Simulation summary

Within DFT-HSE06, rhombohedral CdMg6S7 (space group R3m, no. 160) is found to have a calculated band gap of 3.40 eV.
tetragonal Pt3Ru (space group I4/mmm, no. 139) (constrained to the RuIr3 lattice) was studied in DFT-r2SCAN, where its calculated band gap equals 0.00 eV.
Within DFT-r2SCAN, TaNi6Sn (space group P4/mmm) (+1% biaxial strain in the (110) plane) is found to have a calculated band gap of 0.00 eV.
cubic trinickel silicide (space group Pm-3m, no. 221) ([110]–[001] shear strain: +2.25%) was studied in DFT-PBEsol, where its calculated band gap equals 0.00 eV. Experimentally, unstrained Ni3Si (Pm-3m) has a band gap of 0 eV (metallic, no gap).
IrGa2 (space group Immm) was studied in r2SCAN+SOC, where its calculated band gap equals 0.00 eV.
Sc3Al4Ge2 (space group P-62m) was studied in DFT (LDA), where its calculated band gap equals 0.00 eV.
NiAs-type magnesium telluride was studied in DFT-HSE06, where its calculated band gap equals 1.46 eV. Experimentally, MgTe (phase not stated) has a band gap of 3.5 eV (approximate).
trigonal BeCd2Te3 (space group P3m1, no. 156) (+1.2% equibiaxial strain in (0001)) was studied in DFT-HSE06, where its calculated band gap equals 1.92 eV.
monoclinic GaPS2Sc4 (space group P2/m, no. 10) was studied in HISS+SOC, where its calculated band gap equals 0.00 eV.
Within vdW-DF-C09, tetragonal ordered Sc0.75In0.25N (space group I4/mmm, no. 139) (under uniaxial strain of -1% in the [001] direction) is found to have a calculated band gap of 0.63 eV.
orthorhombic Ga3La2Ni (space group Pmm2, no. 25) was studied in BEEF-vdW, where its calculated band gap equals 0.00 eV.
L12 Ni3Sn (space group Pm-3m) was studied in HISS, where its calculated band gap equals 0.00 eV. As measured, Ni3Sn (P63/mmc) has a band gap of 0 eV (a metal, no gap).